Computed values

According to vdW-DF-cx, Hf₃V₂S₂Se₈ (P3m1, #156) has a density of states within about 0.4 eV of the Fermi level of 0.401 states/eV per atom, a spin polarisation near the Fermi level of 64.77 % and a largest spin moment on one atom of 1.337 μB. At the MS2 level, TiGe₂O₆ (C2, #5) (remark: doubtful) shows a hole mass (harmonic mean over directions) of 3.889 m_e. At the PBE level, ordered Ga₀.₂₅Al₀.₇₅N (P-43m, #215) (-1% isotropic strain within the (001) plane) shows a density of 3.967 g/cm³, a mean distance to the nearest neighbour of 1.908 Å, a shortest distance from N to its first shell of neighbours of 1.900 Å, a longest distance from N to its first shell of neighbours of 1.962 Å and a strain normal to the (001) plane of 1.028 %. According to LDA, NaTl-type LiZn (remark: without LO-TO splitting) has a highest zone-center phonon of 468 cm⁻¹. At the PET-OMAD-S (machine-learned potential) level, ordered Ga₀.₅Al₀.₅PN₂ (Pmm2, #25) (remark: doubtful: it includes the strain energy of another functional's geometry) shows a formation energy of -0.04 eV per atom. At the PET-OMAD-S (machine-learned potential) level, LiAsF₆ (R-3, #148) (under uniaxial strain of -1% in the [11-20] direction) shows an energy relative to the unstrained cell of 0.101 meV/atom and a uniaxial stress, positive in tension of -0.280 GPa. According to PBEsol, Ag₃AsSe₃ (R3c, #161) has a volume of 22.2 Å³ per atom. In the lab, it shows a volume of 23.06 Å³/atom (diffraction). At the r2SCAN level, BaSrHfPbO₆ (Pmm2, #25) (remark: doubtful) shows a hole mass (harmonic mean over directions) of 1.303 m_e. According to PBE, PbZnSSe (P3m1, #156) has a hole mass (harmonic mean over directions) of 0.810 m_e. According to PBE, B2 ZnAu (Pm-3m, #221) has a formation energy of -0.22 eV per atom. When ZnAu (Pm-3m) is measured, the formation enthalpy is -46.1 kJ/mol, or -0.239 eV/atom (298 K). At the LDA level, MgSc₇ (P-6m2, #187) shows a lattice constant a of 6.409 Å, a lattice constant c of 5.021 Å, a density of 3.151 g/cm³, a mean distance to the nearest neighbour of 3.113 Å, a shortest distance from Mg to its first shell of neighbours of 3.130 Å and a longest distance from Mg to its first shell of neighbours of 3.205 Å. At the PBEsol level, FeNbO₄ (Cmmm, #65) (ferromagnetic (110) planes stacked antiferromagnetically) shows a volume of 11.0 Å³ per atom. Measurements on FeNbO4 (P2/c) find a volume of 10.82 Å³/atom (diffraction). According to PBE+D3(BJ), BiF₅ (I4/m, #87) has a calculated smallest direct gap of 2.343 eV. At the PBEsol level, face-centered cubic Al shows a bulk modulus of 83 GPa. Experiment gives it a bulk modulus of 70 GPa (typical value). According to PBEsol, MnFePd₆ (P4/mmm, #123) has a density of 10.97 g/cm³, a mean distance to the nearest neighbour of 2.702 Å, a lattice constant a of 3.840 Å, a lattice constant c of 7.688 Å and a mean distance from the Pd site to its 12 nearest neighbours of 2.716 Å. At the r2SCAN level, Na₂Zn₂O₃ (P4₃2₁2, #96) (+1% isotropic strain within the (100) plane) shows a volume of 12.8 Å³ per atom. Experiment gives unstrained Na2Zn2O3 (P21/c) a volume of 12.91 Å³/atom (diffraction). According to PBEsol, La₂Ti₂O₇ (Fd-3m, #227) (in the unit cell of La₂Zr₂O₇) has a mean distance to the nearest neighbour of 2.122 Å and a mean distance from the Ti site to its 6 nearest neighbours of 2.046 Å. At the MACE-MPA-0+D3(BJ) (machine-learned potential) level, cubic LaAlO₃ (Pm-3m, #221) (+1.5% isotropic strain within the (001) plane) shows a volume of 11.1 Å³ per atom. When unstrained LaAlO3 (Pm-3m) is measured, the volume is 11.08 Å³/atom (diffraction). According to PBE, Sr₄Nb₂O₉ (P-3m1, #164) has a calculated smallest direct gap of 3.035 eV. At the revPBE level, ScAl3N4 (P-43m) shows a calculated band gap of 3.27 eV. At the PBEsol level, PbC₃ (P-4m2, #115) (in the unit cell of GeC₃) shows a calculated band gap of 0.00 eV. At the PBE+D3(BJ) level, MoSSe (P-3m1, #164) shows an elastic constant C33 of 63.97 GPa, an elastic constant C44 of 20.68 GPa and a Poisson's ratio (Hill average) of 0.206. At the PBE level, CdInAlO₄ (Imma, #74) shows a volume of 12.5 Å³ per atom. At the PET-MAD-S 1.6 (machine-learned potential) level, ordered Ta₁.₅Nb₀.₅O₅ (Pm, #6) (+3.6% equibiaxial strain in (001), other strain components zero) shows an energy relative to the unstrained cell of 5.101 meV/atom and a mean in-plane stress, positive in tension of 1.156 GPa. According to WC, MnCoPtNi (Pmmm, #47) has a magnetic moment of 1.10 μB per atom. According to CHGNet 0.3.0 (machine-learned potential), calcite-type FeBO₃ (remark: not the ground state) has a lowest optical phonon at the zone centre (negative if imaginary) of 140.8 cm⁻¹. At the PBEsol level, Ru (Fm-3m) shows a bulk modulus of 343 GPa. When Ru (P63/mmc) is measured, the bulk modulus is 320.8 GPa (300 K). At the PET-OMAD-S (machine-learned potential) level, ordered HgSe₀.₂₅Te₀.₇₅ (R3m, #160) (remark: without LO-TO splitting) shows a highest zone-center phonon of 160 cm⁻¹. According to LAK, wurtzite ZnS (P6₃mc, #186) has a volume of 20.4 Å³ per atom. In the lab, ZnS (P63mc) shows a volume of 19.81 Å³/atom (diffraction). According to MS2, ZrWN2 (P-6m2) (remark: doubtful: it includes the strain energy of another functional's geometry) has a formation energy of -0.88 eV per atom. According to PBEsol, 21R-SiC (under uniaxial strain of +0.75% in the [1-100] direction) has a lattice constant a of 3.097 Å, a lattice constant c of 52.86 Å, a density of 3.199 g/cm³, a mean distance to the nearest neighbour of 1.889 Å, a shortest distance from C to its first shell of neighbours of 1.888 Å and a longest distance from C to its first shell of neighbours of 1.895 Å. When unstrained SiC (21R, R3m) is measured, a = 3.073, c = 52.78 Å. When unstrained SiC (4-layer polytype, P63mc) is measured, the density is 3.21 g/cm³ (ceramic, sintered, mixed 4H/6H, powder with 0.6 wt% O). At the PBE level, HfNiSi₂ (Pmm2, #25) shows a density of states within about 0.4 eV of the Fermi level of 0.402 states/eV per atom.